Simulation summary

WMn4Ni8Cd8 (P4/m) by r²SCAN (remark: the magnetic order is undecided) -> magnetic moment 0.8 μB per atom
Ga3BN4 (Cm), start: r²SCAN, carriers: electrons by G₀W₀@r2SCAN, with spin-orbit coupling where it matters, averaged at 300 K, over all directions -> mean electron mass by G0W0 0.29 mₑ
Hf2PtAuAlN (P3m1) by r²SCAN -> calculated band gap 0.0 eV
ZrSiO4 (I41/amd) by r²SCAN -> static permittivity behind the polarons 12.4, mean energy of the longitudinal polar phonons 82 meV
Li2ZnGeS4 (Pmn21) by r²SCAN -> shear modulus 21 GPa, Young's modulus 55 GPa
Sb4O4F (Cm), no spin by r2SCAN+rVV10 -> density 5.50 g/cm³, cohesive energy 3.88 eV/atom
Al2SnTe (I-42d), neutral Al vacancy by r2SCAN+rVV10 -> change of the net moment by a vacancy 0.00 μB
SrSc4Ru3Sb (P4/nmm) by r²SCAN -> bulk modulus 83 GPa
AcIr2Si2 (P21/c) by r²SCAN -> volume 20 Å³ per atom
Mn8CoNiPt6 (111) surface (Cmmm) by r²SCAN -> surface energy 1.8 J/m²
orthorhombic SiS2 (Ibam), (110) surface by r²SCAN -> surface energy 0.0 J/m²
Ag4PbMg13In2Te20 (I-4) by r2SCAN+rVV10 -> formation energy -0.7 eV per atom
KBa2Si (Cmcm) by r2SCAN+rVV10 -> density 2.72 g/cm³, cohesive energy 2.73 eV/atom, states at Fermi level 0.305 per eV per atom
Ti2SnO6 (P321) by r²SCAN -> density 5.32 g/cm³, energy above competing phases 30 meV/atom, cohesive energy 6.11 eV/atom
Zn30OTe24S5 (C2) by HSEsol -> magnetic moment 0.0 μB per atom
BaAl2C2 (001) surface (I4/mmm) by r²SCAN (remark: may be polar) -> surface energy 1.9 J/m²
BaYO2 (P63/mmc) by r2SCAN+rVV10 -> volume 17 Å³ per atom
SrSn2Bi (131) surface (Cmcm) by r2SCAN+rVV10 -> work function 3.7 eV
PbTi(PO4)2 (C2/c) by r²SCAN -> shear modulus 43 GPa, Young's modulus 104 GPa
CuTaO3 (R-3c) by r²SCAN -> density 8.83 g/cm³, energy above competing phases 84 meV/atom, cohesive energy 6.31 eV/atom
Li3LaSb2 (P-3m1) by HSE06 -> calculated least direct gap 1.15 eV, calculated band gap with spin-orbit coupling 0.26 eV
YBi3O6 (R3) by HSE06 -> calculated band gap 3.6 eV
Mg(BF4)F (C2/c) by r2SCAN+rVV10 -> density 2.75 g/cm³, energy above competing phases 17 meV/atom, cohesive energy 5.21 eV/atom
SrCaZr10Bi2N5 (Imm2), compare: mixture by BEEF-vdW against the same mixture relaxed again -> energy in BEEF-vdW above the mixture of its competing phases 35 meV per atom
ThHfSi2O8 (C2/c), N replacing O by r2SCAN, against HSE06's band edges -> defect's donor level, below the conduction-band bottom 5.53 eV, defect's acceptor level, above the valence-band top 2.66 eV, depth of N's deepest level 2.66 eV
Sc3V2C4 (R-3m) by r²SCAN -> magnetic moment 0.0 μB per atom
Be11CrSe12 (Fdd2) by r2SCANh (remark: the magnetic order is undecided) -> largest atomic moment 3.64 μB, magnetisation 0.10 T, lead of parallel spins over the best other order 0.0 meV per magnetic atom
PtTe (0001) surface (R-3m), sites: 1 by RPA, on RPBE's structures -> adsorption energy of O in the RPA 2.19 eV, adsorption energy of OH in the RPA 0.99 eV, adsorption energy of O less that of OH in the RPA 1.19 eV
Ba7S3F8 (R-3m) by r2SCAN+rVV10, without spin-orbit coupling, averaged at 300 K, over all directions -> mean hole mass 5.35 mₑ
La3Lu2Al3O12 (Ia-3d) by PBEsol ΔSCF, scaled to measurement -> estimated energy of Ce³⁺'s lowest 4f-5d absorption 2.50 eV
wolframite-type MgWO4 (P2/c) by HSE06 -> calculated least direct gap 4.93 eV, calculated band gap with spin-orbit coupling 4.85 eV; vs experimental value: optical gap = 4.17 eV (at an unstated temperature, by ultraviolet–visible spectroscopy, on a sample made by solid-state reaction), band gap = 4.95 eV (77 K, excitation threshold of thermally stimulated luminescence)
Zr2S (10-11) surface (P63/mmc) by r2SCAN+rVV10 -> surface energy 2.0 J/m²